According to DFT-PBEsol, Ra on the Cs site in Cs2KMoF6 (Fm-3m) (1 in 6) (remark: doubtful: the cell isn't fully relaxed) has an energy of substitution of 0.81 eV.
At the DFT-r2SCAN level, N on the As site in In5GaAs2Sb4 (P1) (1 in 6) shows a lattice parameter a of 6.253 angstrom, a b-axis length of 7.685 angstrom, a c-axis length of 8.843 angstrom, an average distance from the impurity site to the 4 nearest atoms of 2.201 angstrom and a relative change in volume per atom of -3.313 %.
According to HSE12s, a (100) film of MgY4In3 (about 10 Å thick ({110} on the underlying cubic axes)) has a vacuum work function of 3.71 eV.
At the DFT-PBEsol level, TiPt2Cu (100) (I4/mmm) (7.8 Å film) shows a vacuum work function of 4.89 eV.
According to DFT-HSE06, YTlSSe (11-20) (P63mc) (4.0 Å film) has an ionization potential (IP) of 5.94 eV.
At the r2SCAN+SOC level, Cl substituting for Se (site 2 of 4) in Cd5Hg3S4Se4 (R3m) (1 in 12) (remark: doubtful: it includes the strain energy of another functional's geometry) shows an energy of substitution of -0.20 eV.
According to HSE03, Ta2BP (P63/mmc) has an electronic density of states near the Fermi level (within about 0.4 eV) of 0.185 states/eV per atom.
At the DFT-HSE06 level, Cu3Au-type ZnPt3 shows an electronic density of states near the Fermi level (within about 0.4 eV) of 0.631 states/eV per atom, a VRH shear modulus G of 81.14 GPa, a Hill-averaged Young's modulus of 218.2 GPa, an elastic modulus C11 of 304.6 GPa, an elastic modulus C12 of 198.8 GPa and an elastic modulus C44 of 108.1 GPa.
At the DFT-PBEsol level, ZrRhZnIn (110) (F-43m) (6.9 Å film) shows a theoretical E_gap of 0.00 eV.
At the rVV10 level, Bi on the Mo site in molybdenum trioxide-II (12.5% Bi) shows a total spin magnetic moment of the cell of 1 μ_B.
According to DFT (LDA), Ag2CdSiSSe3 (010) (Cm) (8.2 Å film) has an ionization potential (IP) of 5.80 eV.
According to DFT-r2SCAN, a freestanding sheet of ordered ZrS1.5Se0.5 (Pmn21) (4 layers) (remark: doubtful) has an ionization potential (IP) of 6.42 eV. Experiment gives ZrS1.5Se0.5 (alloy, P-3m1) an ionisation energy of 6.74 eV ((001) face, photoemission threshold).
According to DFT-r2SCAN, a neutral Cu vacancy in Pd2CuSn (P4/mmm) (32-atom cell) has an average outward displacement of the defect's nearest neighbors of -0.011 angstrom and a max. displacement of host atoms of 0.083 angstrom.
According to DFT-r2SCAN, ScTeSe (Cmcm) has an electronic density of states near the Fermi level (within about 0.2 eV) of 0.236 states/eV per atom.
According to DFT-PBEsol, K on the Cs site in Cs2TaBr2I4 (C2/m) (1 in 8) has an electronic density of states near the Fermi level (within about 0.4 eV) of 0.704 states/eV per atom.
According to DFT (LDA), a (001) film of CaPtH4 (about 10 Å thick (on the ordered crystal's own axes), with Cl for the outermost H) has a theoretical E_gap of 0.00 eV.
At the DFT-r2SCAN level, Ga on the Co site in fluorite-type cobalt disilicide (Fm-3m) (1 in 8) shows an energy of substitution of 2.28 eV.
At the BEEF-vdW level, Zr5Ru (P4/mmm) shows an electronic density of states near the Fermi level (within about 0.4 eV) of 1.167 states/eV per atom.
According to DFT-r2SCAN, a neutral Ti vacancy (site 2 of 5) in Ti12PtIn3 (P4/mmm) (32-atom cell) has an electronic density of states near the Fermi level (within about 0.4 eV) of 1.215 states/eV per atom.
According to rev-vdW-DF2, a neutral Ba vacancy (site 1 of 2) in Ba3As2P (P-62m) (36-atom cell, from the pure elements) (remark: doubtful: it includes the strain energy of another functional's geometry) has a defect formation energy of 3.97 eV.
At the MACE-MPA-0 (machine-learned potential) level, Ir on the Lu site in lutetium tantalate (LuTaO4) (P2/c) (1 in 4) shows an energy of substitution of 9.43 eV.
At the r2SCAN+rVV10 level, Fe substituting for Pb in alpha-PbO2 (Pbcn) (12.5% Fe) shows a theoretical gap between the highest occupied and lowest unoccupied levels of 0.000 eV.
At the DFT (LDA) level, InAg8Te6 (P1) (far pair) shows an electronic density of states near the Fermi level (within about 0.4 eV) of 0.348 states/eV per atom.
At the PET-OMat-S (machine-learned potential) level, Ca2RhPd3Ge4 (P-4m2) shows an elastic modulus C44 of 32.46 GPa and a Poisson's ratio (Voigt–Reuss–Hill average) of 0.368.
At the DFT-HSE06 level, MnPt7Ge2 (100) (I4/mmm) (7.9 Å film) (remark: doubtful: it includes the strain energy of another functional's geometry) shows a specific surface energy of 1.70 J/m².
According to DFT-r2SCAN, Y5AuSe4 (I4/m) has an electronic density of states near the Fermi level (within about 0.4 eV) of 0.417 states/eV per atom.
According to r2SCAN-L, As on the Ta site in tantalum tetratelluride (TaTe4) (C2/c) (1 in 6) (remark: doubtful: it includes the strain energy of another functional's geometry) has an energy of substitution of 2.41 eV.
At the OFR2 level, Au substituting for Ir (site 3 of 3) in RuIr3 (C2/m) (1 in 24) (remark: doubtful: it includes the strain energy of another functional's geometry) shows an energy of substitution of 1.28 eV.
According to MS1, the (101) surface of Co2CuAl3 (P4/mmm) (8.1 Å film) (remark: doubtful: the cells may be in different spin or electronic states, so their differences needn't come from the stated change) has a total magnetic moment per atom of 0.32 μB/atom.
According to DFT (LDA), MnAsSe2S2 (P-1) has an electronic density of states near the Fermi level (within about 0.4 eV) of 0.353 states/eV per atom, a spin polarisation near the Fermi level of -18.41 % and a largest single-site spin moment (m_max) of 2.615 μ_B.
According to r2SCAN+D3(BJ), Sb on the Te site (site 3 of 3) in W2Mo2S5Te3 (P3m1) (1 in 9) has an energy of substitution of 1.04 eV.
At the DFT-PBEsol level, BaCoS2O8 (C2/m) shows a largest single-site spin moment (m_max) of 2.578 μ_B.